Calculated properties

| Compound | Symmetry | Theory | Calculated band gap Eg [eV] | experiment |
|---|---|---|---|---|
| orthorhombic Li₂CdSiO₄ | #31 | HSE | 4.61 | - |
| Ba4H6O | P42/nmc | r²SCAN | 2.98 | - |
| chalcopyrite LiInS₂ | - | HSE | 3.31 | LiInS2 (orthorhombic, Pna21): band gap = 3.57 eV (direct) |
| Cu2HgSiSe2S2 | C2 | G0W0 with spin-orbit coupling | 0.78 | - |
| olivine-type Mg₂GeSe₄ | - | HSE | 2.41 | band gap = 2.02 eV (orthorhombic, single crystal) |
| Rb2Sn2O3 | R-3m | G0W0 with spin-orbit coupling | 2.36 | - |
| triclinic RbSbSe₂ | #2 | r²SCAN+rVV10 | 1.73 | - |
| hexagonal Ca₆MnN₅ | #193 | HSE | 2.37 | - |
| orthorhombic perovskite NaSbO₃ | - | HSE | 3.12 | NaSbO3 (ilmenite, R-3): band gap = 3.6 eV |
| trigonal CaCO₃ | #150 | r²SCAN | 5.73 | - |
| orthorhombic Sr₃CaMn₃TiO₁₂ | #28 | HSE | 1.96 | - |
| BaHgSe2 | Pmc21 | HSE | 1.59 | band gap = 1.56 eV (optical diffuse reflectance spectroscopy) |